DFT results

Dy$_{3}$BiO$_{3}$ (space group C2/m) by r2SCAN+rVV10 → electron band mass 1.81 mₑ
BiSbO$_{4}$ (space group Pnna) by HSE → V/N 13.4 A^3/atom [experiment: BiSbO4 (C2/c): volume = 12.86 Å³/atom (293 K, diffraction)]
W$_{7}$Mo$_{24}$Zn (space group Fm$\bar{3}$m), (210) slab by r²SCAN → surface energy σ 3.37 J m⁻²
Sb$_{16}$Te$_{3}$ (space group R$\bar{3}$m) by r2SCAN+rVV10 → calculated density 6.50 g cm⁻³, E$_{compound}$ − E$_{competing}$ phases 2 meV atom⁻¹, atomisation energy per atom 2.76 eV atom⁻¹, DOS at the Fermi level 0.05 per eV per atom